First-principles data

r²SCAN run on RbPO₃ in Cmcm finished: heat of formation = -2.26 eV/atom; vs expt.: RbPO3 (P21/c): formation enthalpy -1237 kJ/mol (298.15 K, National Bureau of Standards evaluation of decomposition pressures)